1. Ta3MoC4 (Pmmm): r²SCAN volume per atom 10.9 Å^3/atom
2. Si2GeS6 (Fdd2): LDA calculated VBM–CBM gap 2.51 eV
3. TaW6 intermetallic (R-3m): HSE D(E) averaged from about 0.2 eV below to about 0.2 eV above E_F 0.262 states/eV per atom, shear modulus (VRH average) 156.6 GPa, polycrystalline Young's modulus (Hill) 402.5 GPa, elastic tensor component C11 511.8 GPa, elastic tensor component C12 208.5 GPa, elastic tensor component C13 217.2 GPa
4. B7P2Bi3Sb2 (R3m), at 7.5 GPa: HSE calculated VBM–CBM gap 0.62 eV
5. Pb4ZnSSe4 (Imm2): r²SCAN density 7.636 g/cm^3, mean nearest-neighbour distance 2.861 Å, unit cell dimension a 4.138 Å, lattice constant b 6.057 Å, c lattice constant 21.55 Å, ⟨d_NN⟩ (Pb site, 4-fold coordination) 2.998 Å
6. ZnAgAsS4 (I-4): BEEF-vdW volume per atom 22.9 Å^3/atom
7. CSi3 (Cm): r²SCAN D(E) averaged from about 0.4 eV below to about 0.4 eV above E_F 0.085 states/eV per atom, maximum zone-centre vibrational frequency of the computational cell 738.1 cm⁻¹
8. Mo6PtRh (Pm-3): BEEF-vdW calculated VBM–CBM gap 0.00 eV
9. barium tin sulfide Ba3SnS4 (Pmm2): GGA-PBEsol incompressibility 42 GPa
10. Zn3Hg2S2Te3 (R3m), +1% equibiaxial strain in (10-10): r²SCAN strain component in the direction normal to (10-10) -0.984 %
11. RbLi2InBr5Cl (P1), at 2 GPa: r²SCAN d_max from Rb to its first coordination shell 3.340 Å, (V − V_0)/V_0 -10.64 %
12. potassium indium selenide KInSe2 (P-3m1), constrained to the KScSe2 lattice: r²SCAN mean nearest-neighbour distance 2.889 Å, ⟨d_NN⟩ (In site, 6-fold coordination) 2.764 Å
13. ZnHg2MgCd2S6 (Cm), -2% equibiaxial strain in (001): SCAN calculated direct band gap 1.119 eV
14. Mg2BaP2O8 (P-3): WC calculated direct band gap 4.948 eV
15. LiLuAg intermetallic (P-62m): r²SCAN formation energy from the elements -0.16 eV/atom
16. BiAl2SbO8 (Immm): SevenNet-l3i5 (machine-learned potential) incompressibility 178 GPa
17. Ba2CdTeO6 (R-3): GGA-PBEsol calculated VBM–CBM gap 1.35 eV [expt.: Ba2CdTeO6 (I4/m): band gap 3.3 eV (powder, diffuse reflectance)]
18. scandium indium yttrium nitride Sc2InY2N5 (I4mm): GGA-PBEsol volume per atom 12.8 Å^3/atom
19. ZrRhAuZn intermetallic (I-4m2): MACE-MPA-0 (machine-learned potential) incompressibility 160 GPa
20. lanthanum chromium molybdenum oxide La2CrMoO8 (C2), +3% strain along the [001] axis, no transverse cell relaxation: PBEsol0 magnetization M 0.17 μ_B/atom
21. strontium thallium tantalum oxide Sr2TlTaO6 (Fm-3m): HSE (remark: without LO-TO splitting) highest phonon wavenumber at q = 0 (without LO–TO splitting) 874 cm⁻¹
22. In3GaAs3Sb (R3m): HISS volume per atom 28.0 Å^3/atom
23. Pd5AuIn2 intermetallic (I4/mmm): PET-OMAD-S (machine-learned potential) formation energy from the elements -0.46 eV/atom
24. rubidium cesium mercury arsenide RbCsHg2As2 (P-3m1): HSE incompressibility 27 GPa
25. CsK4CuO2Se (P4/mmm), +1.5% uniaxial strain along [001], other dimensions held: r²SCAN mean nearest-neighbour distance 2.522 Å, minimum distance from Cs to its nearest neighbors 2.940 Å, d_max from Cs to its first coordination shell 2.940 Å
26. Ag2MgGeTe4 (I-42m): SCAN calculated direct band gap 0.165 eV
27. potassium gallium oxide KGaO2 (P63/mmc): r²SCAN+D3(BJ)-ATM (remark: doubtful) directionally averaged hole effective mass (harmonic mean) 1.540 m₀
28. Pd4Ga (Cmmm), on the lattice of Pd4Si: HSE calculated VBM–CBM gap 0.00 eV
29. hexagonal ZnS, shear strain of +2.25% between the [1-100] and [0001] directions: r²SCAN calculated direct band gap 2.754 eV [expt.: unstrained ZnS (2H, P63mc): band gap 3.91 eV (2 K, gap at Gamma)]
30. Zr2S3Se (Pm): vdW-DF-cx directionally averaged hole effective mass (harmonic mean) 0.658 m₀
31. RhCuAl6 intermetallic (Cmmm): GGA-PBEsol electrical resistivity at 300 K 10.0 μΩ cm
32. Ti2Zn (P-62m): GGA-PBEsol lowest zone-center optical phonon frequency (negative if imaginary) 123.2 cm⁻¹